DFT results

| crystal | symmetry | case | method | result | experiment |
|---|---|---|---|---|---|
| hexagonal Ca₃Al | P-6m2, no. 187 | - | BEEF-vdW | elastic stiffness coefficient c13 9.70 GPa; elastic stiffness coefficient c33 53.60 GPa; elastic stiffness coefficient c44 7.08 GPa; polycrystalline Poisson's ratio ν (Hill average) 0.369 | - |
| tetragonal ZrTiSi | P4/nmm, no. 129 | - | GGA-PBEsol | average volume per atom 17.1 A^3/atom | - |
| hexagonal YAg | P6₃/mmc, no. 194 | - | r²SCAN | DOS within ~0.2 eV of E_F 0.844 states/eV per atom; G_VRH 11.45 GPa; Hill Young's modulus E_H 32.33 GPa; elastic stiffness coefficient c11 65.07 GPa; elastic stiffness coefficient c12 57.68 GPa; elastic stiffness coefficient c13 57.99 GPa | - |
| LiCo2Si | Fm-3m | - | r²SCAN-L | DOS within ~0.2 eV of E_F 0.457 states/eV per atom; mean magnitude of the group velocity on the Fermi surface 4.639 10⁵ m/s | - |
| β-ZnMoO₄ | - | - | GGA-PBEsol | average volume per atom 10.8 A^3/atom | ZnMoO4 (P-1): volume = 14.27 Å³/atom (diffraction) |
| RbScO2 | P63/mmc | -2% uniaxial strain along [1-100] | HSE06 | average volume per atom 14.4 A^3/atom | unstrained RbScO2 (P63/mmc): volume = 14.63 Å³/atom (diffraction) |
| AuCu4 | I4/m | - | GGA-PBEsol | bulk modulus 170 GPa | - |
| orthorhombic ZnZrO₃ | Pnma, no. 62 | - | GGA-PBEsol | lowest optical-branch frequency at the BZ center (negative for an imaginary mode) -51.97 1/cm; ε_∞ (isotropic average) 5.354; static refractive index n(0) averaged over directions 2.314 | - |